Simulation summary

crystal	space group	case	method	remark	result	experimental value
Sn2Si4C5Ge	No. 156	-1.5% biaxial strain parallel to (0001)	PBE	-	lattice parameter along the a axis 3.330 angstrom; c 17.23 angstrom; density 4.844 g/cm^3; nearest-neighbor distance averaged over all atoms 1.984 angstrom; smallest first-neighbour distance of silicon 1.874 angstrom; first-shell Si bond distance (max.) 2.016 angstrom	-
Na2NbSbO6	No. 148	-	PBE	-	enthalpy of formation -2.06 eV atom⁻¹	-
anatase TiO2	-	-	GFN1-xTB (tight binding)	-	volume per atom 10.2 Å3/atom	volume 11.17 Å³/atom (diffraction)
CuInI4	No. 164	biaxially strained by +2.4% in the (0001) plane, cell otherwise fixed	PBE+D3(BJ)	-	nearest-neighbor distance averaged over all atoms 2.964 angstrom; smallest first-neighbour distance of copper 2.842 angstrom; first-shell Cu bond distance (max.) 2.844 angstrom	-
wurtzite InAs	P63mc	-	PBEsol	-	enthalpy of formation -0.19 eV atom⁻¹	InAs (F-43m): formation enthalpy -0.304 eV/atom (298 K)
BaB2SnO6	R-3	on the lattice of SrB2SnO6	r2SCAN	-	calculated VBM–CBM gap 5.14 eV	-
Zn4GeSiO8	No. 82	-	HSE06@PBE	-	calculated VBM–CBM gap 4.25 eV	-
Fe5Co2PtNi2	No. 99	-	r2SCAN	-	enthalpy of formation -0.14 eV atom⁻¹	-
CsGaO2	No. 123	in the TlGaO2 lattice	LDA	-	calculated VBM–CBM gap 0.00 eV	-
NbCl2Br2	No. 8	pressurized to 3 GPa	PBE+D3(BJ)	-	calculated VBM–CBM gap 0.76 eV	-
W4MoN5	No. 187	-	PBEsol	-	enthalpy of formation -0.35 eV atom⁻¹	-
C3Ge3Si4	Imm2	-	r2SCAN	doubtful: it includes the strain energy of another functional's geometry	enthalpy of formation 0.65 eV atom⁻¹	-
RbPb2I5	No. 140	pressurized to 2 GPa	PET-MAD-S 1.6 (machine-learned potential)	-	volume per atom 36.5 Å3/atom	-
BaSc2HfO6	No. 123	-	r2SCAN+rVV10	-	reciprocal of the direction-averaged inverse hole effective mass 1.055 m0	-
V2FeO3F3	No. 4	-	r2SCAN	-	maximum local spin moment 3.780 Bohr magnetons	-
Zn2SiGeP4	No. 7	biaxially strained by +3.6% in the (010) plane, cell otherwise fixed	PET-OMat-S+D3(BJ) (machine-learned potential)	-	elastic strain energy 30.04 meV atom⁻¹; mean in-plane stress σ∥ (positive = tensile) 6.383 GPa	-
In4GaBSb6	Cm	-	r2SCAN	-	N(E) within ~0.4 eV of EF 0.074 states/eV per atom	-
SnSi2Ge3	No. 119	+3% biaxial strain parallel to (001)	LDA	-	minimum optical phonon frequency ω_min at the Γ point (imaginary modes negative) 68.22 cm-1	-
Ba2TiSnO6	P4/mmm	-	HSEsol	-	calculated min. direct gap 3.393 eV	-
Sc2InN3	Immm	-2.4% uniaxial strain along [100]	PBE	-	static dielectric constant ε0 48.4	-
YbSi	Cmcm	-0.8% uniaxial strain along [100]	MACE-MPA-0 (machine-learned potential)	-	elastic strain energy 0.376 meV atom⁻¹; σ (uniaxial, tension positive) -0.674 GPa	-
MgCd2HgS4	No. 156	-	PET-OMat-S (machine-learned potential)	-	enthalpy of formation -0.71 eV atom⁻¹	-
TiBrCl	No. 129	-	LAK	-	magnetic moment per atom 0.67 μB/atom	-
Mg2Ni	No. 140	-	MACE-MPA-0 (machine-learned potential)	-	arithmetic mean of the Voigt and Reuss shear moduli 26.43 GPa; Young's modulus (Voigt–Reuss–Hill average) 69.01 GPa; ΔE relative to P6222 4.65 meV atom⁻¹; Poisson's ratio (Voigt–Reuss–Hill average) 0.305; isotropic aggregate VP 5.250 km s⁻¹; aggregate shear-wave velocity VS 2.779 km s⁻¹	-
BaTiSe2H2	No. 25	-	PBE	-	volume per atom 17.2 Å3/atom	-
Sr2PbSnO6	No. 12	+4.5% biaxial strain parallel to (001)	PBE	-	elastic strain energy 31.99 meV atom⁻¹; mean in-plane stress σ∥ (positive = tensile) 7.569 GPa	-
La2I3Br3	No. 174	-3% biaxial strain parallel to (11-20)	HSE06	-	calculated VBM–CBM gap 3.52 eV	-
La2MnAlO6	No. 123	pressurized to 10 GPa	MS2	doubtful: the run may have ended in a false, metastable or unconverged electronic or spin state	magnetic moment per atom 0.20 μB/atom	-
GeSi2N4	No. 11	biaxially strained by +2% in the (001) plane, cell otherwise fixed	PBE	-	nearest-neighbor distance averaged over all atoms 1.776 angstrom; smallest first-neighbour distance of germanium 1.853 angstrom; first-shell Ge bond distance (max.) 1.891 angstrom	-
BaSnHf2O6	No. 123	pressurized to 10 GPa	GLLB-SC	-	calculated min. direct gap 5.243 eV	-
TaSbO5	No. 107	-	PBE	-	calculated min. direct gap 1.461 eV	-
Ga2Al2SnO8	No. 12	-	r2SCAN	-	density 5.048 g/cm^3; nearest-neighbor distance averaged over all atoms 1.839 angstrom; lattice parameter along the a axis 11.96 angstrom; cell parameter along the b axis 3.054 angstrom; c 9.467 angstrom; conventional unit cell angle β 123.2 deg	-